First-principles data

Compound & Symmetry & System & Theory & Remark & Result & expt. \\
\hline
Nb2Se2STe & - & nanosheet & PBEsol & doubtful & workfunction 5.32 eV & - \\
W3MoSe8 & P-6m2 & +0.75% uniaxial strain along [1-100] & rev-vdW-DF2 & - & calculated band gap 0.86 eV & - \\
ordered Sc0.6Al0.4N & R-3m, #166 & - & PET-MAD-S 1.6 (machine-learned potential) & - & cell volume per atom 10.1 Å³/atom & - \\
AgCuAu2Sn2 & Immm, #71 & (010)-plane biaxial strain: -2% & PBE & - & cell volume per atom 19.6 Å³/atom & - \\
CaGd3Si8 & R32, #155 & - & PBE+U & - & formation enthalpy -0.34 eV atom⁻¹ & - \\
In8Te2Se5S & - & sheet & PBE+D3(BJ) & - & ionisation energy 5.78 eV & - \\
VN & P6_3/mmc, #194 & - & PBE & doubtful: it includes the strain energy of another functional's geometry & formation enthalpy -1.31 eV atom⁻¹ & VN (cubic, Fm-3m): formation enthalpy = -217 kJ/mol \\
HfZr2O6 & P-3m1 & at 8 GPa & PBE & - & cell volume per atom 10.8 Å³/atom & - \\
ordered NiSi0.75Ge0.25 & Pm, #6 & uniaxially strained by +2% along [100] & LAK & doubtful: the k-mesh, or the interpolation on it, may be too coarse & DOS within ~0.2 eV of E_F 0.263 states/eV per atom & - \\
Ti2MnRh & P4/mmm, #123 & - & PBEsol & doubtful & DOS within ~0.2 eV of E_F 0.251 states/eV per atom & - \\
Tl3SbS3 & R3m, #160 & - & PET-MAD-S 1.6 (machine-learned potential) & - & formation enthalpy -0.47 eV atom⁻¹ & - \\
PbBr2 & P4_2/mnm, #136 & +1% biaxial strain in (001), no Poisson relaxation & PBE & - & hole eff. mass (directional harmonic avg.) 0.980 m0 & - \\
CeTi2Ge2Sb & P4mm, #99 & - & r2SCAN & - & net magnetic moment μ 0.47 μ_B/atom & - \\
Al3InN4 & Pm-3m & at 9 GPa & LDA & - & average electron effective mass 0.37 m0 & - \\
NaTlSe2 & I-4m2 & - & r²SCAN+D4 & doubtful & average v_F 8.364 10⁵ m/s & - \\
ordered Ta0.5Nb0.5Re & P2/m, #10 & - & r2SCAN & - & DOS within ~0.2 eV of E_F 0.502 states/eV per atom; average v_F 6.638 10⁵ m/s & - \\
AlScTa2O8 & P2, #3 & uniaxially strained by +2% along [001] & PBEsol & - & hole eff. mass (directional harmonic avg.) 1.944 m0; energy relative to the unstrained structure 3.298 meV per atom; σ_uniaxial (tensile > 0) 5.144 GPa & - \\
Fe2CoAl & P4/mmm, #123 & [110], [001] shear strain component = +4.5% & LAK & - & net magnetic moment μ 1.70 μ_B/atom & - \\
LuHf2Zr & Pmm2, #25 & - & LDA & - & cell volume per atom 22.0 Å³/atom & - \\
Li2O & Fm-3m, #225 & - & WC & - & cell volume per atom 8.1 Å³/atom & volume = 8.18 Å³/atom (diffraction) \\
Cu2HgBr4 & I-42m, #121 & - & PBEsol & - & min. optical phonon freq. at Γ (imag. as negative) 34.88 cm⁻¹ & - \\
ordered Sn0.5Ge0.5O2 & F-43m, #216 & - & rigid-ion Morse (force field) & - & cell volume per atom 24.7 Å³/atom & - \\
NbSSe & P-6m2, #187 & - & PBE+D3(BJ) & - & density ρ 5.668 g/cc; mean NN distance 2.531 Å; lattice parameter a 3.360 Å; cell parameter along the c axis 12.22 Å; mean distance between the niobium site and the 6 closest atoms 2.531 Å & - \\
PbTiCl3I3 & - & nanosheet, ε_biax = -1.6% in plane & PW91 & doubtful & electron affinity (EA) 4.78 eV & - \\
Cu2InGaO4 & P-3m1, #164 & - & PBEsol & - & cell volume per atom 12.2 Å³/atom & - \\
Ta2W2CN & P2/m, #10 & - & MACE-MPA-0 (machine-learned potential) & - & incompressibility 277 GPa & - \\
TiSi2O6 & C222, #21 & uniaxially strained by -1.6% along [010] & r2SCAN & - & energy relative to the unstrained structure 1.050 meV per atom; σ_uniaxial (tensile > 0) -1.313 GPa & - \\
HfSSe & P3m1 & +2.4% shear strain between [11-20] and [1-100] & rev-vdW-DF2 & doubtful: the gap is so narrow that the bands may be crossed or inverted & calculated band gap 0.09 eV & - \\
Co4NbZrSi4 & C2/m & - & PBEsol & - & density ρ 6.901 g/cc; mean NN distance 2.322 Å; lattice parameter a 10.29 Å; lattice parameter b 3.645 Å; cell parameter along the c axis 7.301 Å; conventional unit-cell parameter β 110.7 degrees & - \\
HfVNbN3 & Imm2, #44 & at a pressure of 16 GPa & PBEsol & - & cell volume per atom 9.8 Å³/atom & - \\
Cu3In2AlO6 & C2/m, #12 & (001)-plane biaxial strain: +2% & PBE & doubtful & hole eff. mass (directional harmonic avg.) 1.615 m0 & - \\
Ta5VC6 & P-3m1 & - & PET-MAD-S 1.6 (machine-learned potential) & - & incompressibility 250 GPa & - \\